Computed values

Compound; Space group; Case; Theory; Remark; Result; measured
rhombohedral Ga2ZnRuSc4; #166; Ir_Ru, 1 in 4; r2SCAN; -; DOS within ~0.4 eV of EF 0.434 states/eV per atom; -
tetragonal CoRuSc2; #123; (110)-oriented surface, 6.6 Å film; PBEsol; -; calculated bandgap energy 0.00 eV; -
hexagonal CuAu5; #189; (10-10)-oriented surface, 17.0 Å film; PET-OMat-S (machine-learned potential); -; surface energy σ 0.89 J/m^2; -
Mg3Ag3Zn2; Immm; (100) surface, 8.3 Å film; HSE06; doubtful; DOS within ~0.2 eV of EF 0.226 states/eV per atom; -
monoclinic Sn3Ge4; #12; -; PBEsol; -; calculated bandgap energy 0.00 eV; -
tetragonal ZnMn2Zr3; #123; -; PBEsol; -; V/N 16.4 Å³/atom; -
hexagonal Co3ZrB2; #191; Ga_B, 1 in 12; PBEsol; -; DOS within ~0.4 eV of EF 0.546 states/eV per atom; -
orthorhombic Co2MoNbTa2; #42; -; r2SCAN+rVV10; -; V/N 14.8 Å³/atom; -
V2Mo2Ge3Si5; Amm2; Mn substituting for V (next to 3 Ge and 7 Si), 1 in 6; HSE06; -; energy of substitution 2.20 eV; -
Sr2CaI6; -; neutral Sr vacancy in a sheet, 45-atom cell; HISS; -; "calculated largest energy gap near the Fermi level 4.134 eV; calculated gap between the highest occupied and lowest unoccupied levels 0.801 eV; net spin magnetic moment per cell 2 μ_B; largest local magnetic moment (spin contribution) 0.513 μ_B"; -
wurtzite AlN; P63mc; Ir substituting for Al, 1 in 24; LDA; doubtful: differences from other cells or methods may come from unequal k-meshes, smearings or other settings; largest local magnetic moment (spin contribution) 1.043 μ_B; -
orthorhombic Zn2Rh2Sr; #69; -; r2SCAN; -; "a-axis length 6.012 Å; b-axis length 6.022 Å; c-axis lattice parameter 20.86 Å"; -
monoclinic NiPd2Te6; #12; (010)-oriented surface, 8.0 Å film; r2SCAN; -; surface energy σ 0.51 J/m^2; -
monoclinic SnO2 (tin(IV) oxide); #12; -; LDA+U; -; calculated bandgap energy 1.36 eV; SnO2 (phase not stated): band gap = 3.6 eV (bulk, approximate)
hexagonal LaBr3; P63/m; I substituting for Br, 1 in 18; evGW@r2SCAN; -; "calculated largest energy gap near the Fermi level 6.452 eV; calculated gap between the highest occupied and lowest unoccupied levels 6.452 eV"; undoped LaBr3 (P63/m): optical gap = 5.4 eV (10 K, synchrotron luminescence excitation spectra)
cubic ordered Ta0.5Nb0.5W; #225; (110)-oriented surface, 9.1 Å film; PBEsol; -; DOS within ~0.2 eV of EF 0.867 states/eV per atom; -
orthorhombic GaInSSe; #31; (110)-oriented surface, 11.8 Å film; PBEsol+D3; doubtful: the cells may differ in a second way, such as a distortion that only some of them made, so their differences needn't come from the stated change; electron affinity 3.84 eV; -
tetragonal In5AgMg4; #123; V_Mg× (site 1 of 2), 40-atom cell, from the pure elements; PET-OMat-S (machine-learned potential); doubtful: it relaxed to a cell whose proportions differ from the given one's by over 8%; ΔEf 0.42 eV; -
In3Yb; -; (111)-oriented slab, about 8 Å thick, with Pb for the outermost In; PBEsol; -; "mean nearest-neighbour (NN) spacing 3.210 Å; thickness between the outermost atoms 5.566 Å; distance from a substituted site to the nearest host atom in the film 3.223 Å"; -
Ga2B5N6As; Cm; -; r2SCAN; -; "a-axis length 9.469 Å; b-axis length 2.847 Å; c-axis lattice parameter 8.740 Å"; -
Hf3Ti4N7; R-3m; C substituting for N (site 1 of 4), 4.76% C; PBEsol; -; DOS within ~0.4 eV of EF 0.355 states/eV per atom; -
HfPtSe3Te; Cm; sheet, 1 layer; LDA; doubtful; WF 4.93 eV; -
monoclinic GaCs6BAs4; #5; -; r2SCAN; -; conduction-band effective mass 0.37 m_e; -
tetragonal Ga2Cu4MnTi; #123; -; PBEsol; -; "DOS within ~0.4 eV of EF 0.393 states/eV per atom; spin polarisation in the vicinity of the Fermi level 7.14 %; largest local magnetic moment (spin contribution) 3.476 μ_B"; -